Computed values

We ran GW (G₀W₀@r2SCAN) on ordered Cs0.5Li0.5I in P4/nmm, No. 129 (+1.5% uniaxial strain along [001]) and found that its calculated band gap is 5.59 eV.

When YSc2InN4 in Cmmm (+0.5% biaxial strain in the (001) plane) is calculated with r2SCAN (remark: without LO-TO splitting), the top optical phonon is 628 cm⁻¹.

We ran HSE06 on Mg2AgAlSe4 in I-42m, No. 121 and found that its calculated smallest direct gap is 2.925 eV, its hole mass (harmonic mean over directions) is 1.500 m_e, its shear modulus (Hill average) is 18.35 GPa, its Young's modulus (Hill average) is 49.35 GPa, its elastic constant C11 is 69.58 GPa and its elastic constant C12 is 45.55 GPa.

When TlCdInBr6 in P312, No. 149 is calculated with HSE06, the lattice constant a is 7.103 Å, the lattice constant c is 7.407 Å, the density is 4.674 g/cm³, the mean distance to the nearest neighbour is 2.783 Å and the mean distance from Br to its 2 nearest neighbours is 2.743 Å.

When Sb2Se2Te in R-3m, No. 166 (-2% uniaxial strain along [11-20]) is calculated with rVV10, the volume is 29.8 Å³ per atom. Measurements on unstrained Sb2Se2Te (R3m) find a volume of 28.79 Å³/atom (diffraction).

We ran GW (G₀W₀@HSE06) on AgAlSe2 in P3m1, No. 156 (+1.5% uniaxial strain along [1-100]) and found that its calculated band gap is 2.21 eV. In the lab, unstrained AgAlSe2 (chalcopyrite, I-42d) shows a band gap of 2.55 eV.

When Cu5ZnSe in P4/mmm, No. 123 is calculated with HSE06 (remark: without LO-TO splitting), the top optical phonon is 200 cm⁻¹.

We ran PBEsol on CuScGeS4 in I-4, No. 82 and found that its hole mass (harmonic mean over directions) is 2.276 m_e, its shear modulus (Hill average) is 10.49 GPa, its Young's modulus (Hill average) is 28.83 GPa, its elastic constant C11 is 49.97 GPa and its elastic constant C12 is 23.83 GPa.